Simulation summary

| compound | symmetry | case | functional | remark | result | expt. |
|---|---|---|---|---|---|---|
| AgFeO2 | I-42d | - | PBEsol+DMFT | - | largest screened d-shell local moment in the paramagnetic phase 4.654 Bohr magnetons; largest instantaneous d-shell moment m_inst 4.686 Bohr magnetons | - |
| Nb2 Zn1 Zr2 | I4/mmm | - | PET-OMAD-S (machine-learned potential) | - | C44 29.63 GPa; Poisson's ratio (Hill) 0.381; polycrystalline longitudinal elastic wave velocity vl 4.396 km/s; transverse wave speed cT in a polycrystalline solid 1.928 km/s; Debye temperature derived from elastic moduli 244.5 K | - |
| C5 Hf1 Si4 | P3m1 | - | GFN1-xTB (tight binding) | - | calculated band gap 1.25 eV | - |
| Mg2TeSe | P4/nmm | 4 + 4 superlattice | MS-PBEl | - | E_form -1.04 eV per atom | - |
| Cu2 V1 | Cmcm | - | PBEsol | without LO-TO splitting | highest phonon wavenumber at q = 0 (without LO–TO splitting) 276 cm⁻¹ | - |
| Heusler HfPd₂Sn | Fm3̄m | - | r²SCAN | - | volume 17.6 Å3/atom | - |
| Ba1 O6 Pb1 W1 | P312 | - | PBEsol | - | calculated band gap 1.37 eV | - |
| Nb1 S3 Te1 V1 | P3m1 | - | AM05+SOC | - | total magnetic moment per atom 0.13 Bohr magnetons per atom | - |
| Co1 Si1 Sn1 | F4̄3m | - | N12 | - | lowest zone-centre optic mode frequency (negative when imaginary) 234.6 cm⁻¹ | - |
| Al2 Se4 Zn1 | P4̄2m | - | HSE06 | - | calculated lowest direct bandgap 3.086 eV | Al2 Se4 Zn1 (I-4): band gap 3.52 eV (13 K, optical energy gap) |
| Cl2 Cs2 I2 Sn1 | I4/mmm | +1.6% biaxial strain parallel to (100), zero out-of-plane strain | PBEsol | without LO-TO splitting | highest phonon wavenumber at q = 0 (without LO–TO splitting) 113 cm⁻¹ | - |
| Be1 C1 N2 | I4̄m2 | +1% [001] uniaxial strain | r²SCAN | - | lowest zone-centre optic mode frequency (negative when imaginary) 363.5 cm⁻¹; 300 K lattice thermal conductivity (LTC) transverse to the c axis 68.37 W/m·K | - |